| Formula | Symmetry | Case | Theory | Remark | Result | expt. |
|---|---|---|---|---|---|---|
| InAl5As6 | P-4m2, No. 115 | - | HSE06 | - | calculated largest Eg near the Fermi energy 2.023 eV; calculated occupied-unoccupied gap 2.023 eV | - |
| rubidium hexafluorozirconate | P-3m1, No. 164 | O_F center, 1 in every 18 substituted | HISS | - | calculated largest Eg near the Fermi energy 5.196 eV; calculated occupied-unoccupied gap 5.196 eV; net spin magnetization integrated over the cell 1 Bohr magnetons; largest atomic spin magnetic moment 0.871 Bohr magnetons | - |
| tellurium trioxide | P6_322, No. 182 | vanadium replacing tellurium, 1 in every 12 substituted | r²SCAN | - | calculated largest Eg near the Fermi energy 0.972 eV; calculated occupied-unoccupied gap 0.000 eV | undoped TeO3 (VF3-type rhombohedral (phase I, beta-TeO3), R-3c): band gap = 3.25 eV (powder) |
| In2TeSe | P3m1, No. 156 | neutral V_Se center (site 2 of 2), supercell size: 32 atoms | PBEsol0 | - | calculated largest Eg near the Fermi energy 1.139 eV; calculated occupied-unoccupied gap 1.139 eV | - |
| Sr2PbO4-type cadmium stannate | - | Ru_Cd center, 1 in every 8 substituted | DD-r2SCANH | doubtful: the k-mesh, or the interpolation on it, may be too coarse | calculated largest Eg near the Fermi energy 1.011 eV; calculated occupied-unoccupied gap 0.000 eV; net spin magnetization integrated over the cell 0.500 Bohr magnetons; largest atomic spin magnetic moment 0.376 Bohr magnetons | - |
| Sr2PbSnO6 | P2_1/c, No. 14 | - | PBE0 | - | calculated largest Eg near the Fermi energy 2.981 eV; calculated occupied-unoccupied gap 2.981 eV | - |
| tetradymite-type Sb2SeTe2 | R-3m, No. 166 | As_Sb center, doped with 12.5% arsenic | HSE06+D3 | - | calculated largest Eg near the Fermi energy 0.366 eV; calculated occupied-unoccupied gap 0.366 eV | undoped Sb2SeTe2 (R-3m): band gap = 0.34 eV (296 K, optical transmission) |
| Ga6P4AsSb | P3m1, No. 156 | - | r2SCAN0 | - | calculated largest Eg near the Fermi energy 1.529 eV; calculated occupied-unoccupied gap 1.529 eV | - |
| 3R-indium monoselenide | - | - | r2SCAN+D3(BJ) | - | calculated largest Eg near the Fermi energy 0.831 eV; calculated occupied-unoccupied gap 0.831 eV | band gap = 1.25 eV (γ, single crystal, 298 K, PL peak energy, exfoliated multilayer flake about 20 nm thick, photoluminescence) |
| KNaMg2P2 | P4mm, No. 99 | neutral Na_Mg center, supercell size: 24 atoms | PBE0-1/3 | - | calculated largest Eg near the Fermi energy 1.878 eV; calculated occupied-unoccupied gap 0.000 eV; net spin magnetization integrated over the cell 1 Bohr magnetons; largest atomic spin magnetic moment 0.179 Bohr magnetons | - |
| AgZn2AlS4 | I-42m, No. 121 | Ga_Zn center, 1 in every 8 substituted | HSE06 | - | calculated largest Eg near the Fermi energy 2.297 eV; calculated occupied-unoccupied gap 0.000 eV | - |
| palmierite-type Ba3Nb2O8 | - | H_O center (2-fold site), 1 in every 16 substituted | HSE06 | - | calculated largest Eg near the Fermi energy 4.497 eV; calculated occupied-unoccupied gap 0.288 eV; net spin magnetization integrated over the cell 1 Bohr magnetons; largest atomic spin magnetic moment 0.458 Bohr magnetons | - |
| Sr4As2Te | Fd-3m, No. 227 | - | WC | - | calculated largest Eg near the Fermi energy 1.173 eV; calculated occupied-unoccupied gap 1.173 eV | - |
| SnSi7Ge8 | Amm2, No. 38 | neutral Sn_Si center (site 3 of 4), supercell size: 48 atoms | r²SCAN | - | calculated largest Eg near the Fermi energy 0.682 eV; calculated occupied-unoccupied gap 0.682 eV | - |
| Zn3Al2Sn3N8 | P-4, No. 81 | Sc_Al center (site 2 of 2), 1 in every 4 substituted | r²SCAN | - | calculated largest Eg near the Fermi energy 1.134 eV; calculated occupied-unoccupied gap 1.134 eV | - |
| Na2CdSiSe4 | I-4 | Bi substituting for Si, 1 in 4 | r²SCAN | - | calculated largest Eg near the Fermi energy 1.448 eV; calculated occupied-unoccupied gap 0.266 eV | - |